ScIn$_{3}$, (111)-oriented film, about 13 Å thick, with aluminum in place of the outermost indium by PBE => workfunction 4.1 eV
In$_{2}$Ga$_{3}$AlSb$_{5}$As in No. 8 by r²SCAN => V/N 30 A^3/atom
InGaSSe in R3m, sheet, 3 layers by PBE+D3 => CBM effective mass 0.17 m0
Sn2GeC3Si4 in Cm by PBEsol => ΔE$_{f}$ 0.3 eV/atom
wurtzite CdS in P63mc, (11-20) surface, 6.2 Å film by PBE => ionization potential 6.1 eV [experiment: CdS (P63mc): ionisation energy = 7.26 eV (photoemission)]
CuAl3 in C2/m, Ga substituting for Al (next to 8 Al and 4 Cu), 5.56% Ga by PBE => electronic density of states near the Fermi level (within about 0.4 eV) 0.344 states/eV per atom
cubic double perovskite Sr$_{2}$NiWO$_{6}$ by HSE06 => highest spin moment of any atom 1.733 Bohr magnetons [experiment: Sr2NiWO6 (I4/m): ordered moment = 1.9 μB (for Ni, give or take 0.2, at 1.5 K, by neutron diffraction, on a powder)]
face-centered cubic Ag(111) surface, 9.4 Å thick film by PBEsol => workfunction 4.7 eV [experiment: work function = 4.48 eV (fcc, (111) face, secondary electron cutoff)]
rock-salt TiC(001) surface in No. 225, 12.9 Å thick film by revPBE => workfunction 4.4 eV [experiment: work function = 3.8 eV ((001) face, experiment quoted from Oshima et al.)]
NbP in I41md, (110) surface, 4.7 Å film by PW91 => workfunction 4.6 eV
orthorhombic PtSi(010) surface, 7.2 Å thick film by PBEsol => E$_{surf}$ 1.7 J m-2
InSbTe$_{2}$Se, 2D form by PBEsol => unit-cell edge length a 4.165 angstrom, b 7.197 angstrom, mean nearest-neighbour distance 2.910 angstrom, thickness between the outermost atoms 6.756 angstrom, average distance d$_{avg}$ from Se to the 3 nearest atoms 2.970 angstrom, average distance d$_{avg}$ from Te to the 3 nearest atoms 2.899 angstrom
HfSnSe4 in Imma by PBE => volumetric mass density 6.179 g/cm³, mean nearest-neighbour distance 2.706 angstrom, unit-cell edge length a 7.556 angstrom, b 7.817 angstrom, c 11.16 angstrom, average distance d$_{avg}$ from Hf to the 6 nearest atoms 2.696 angstrom
Ni3In2Sb2 in C2/m, (001) surface, 10.3 Å film by PBE => electronic density of states near the Fermi level (within about 0.2 eV) 0.608 states/eV per atom
BiSbSe$_{3}$, 2D form by PBEsol => ionization potential 5.6 eV
Pb$_{3}$ZrTi$_{2}$O$_{9}$ in No. 6, neutral Pb-site vacancy (6-fold site), 30-atom cell, μ$_{i}$ = μ$_{i}$(pure element) by PBEsol => ΔE$_{f}$ 3.8 eV